Compound & Space group & Method & Remark & Highest-frequency Γ mode without LO–TO splitting [1/cm] & lab value \\
\hline
V$_2$CaO$_6$ & C2/m, #12 & r2SCAN & without LO-TO splitting & 1001 & highest zone-centre phonon 958 cm⁻¹ (powder, Raman spectroscopy) \\
OsTeS & P213 & r2SCAN & without LO-TO splitting & 352 & - \\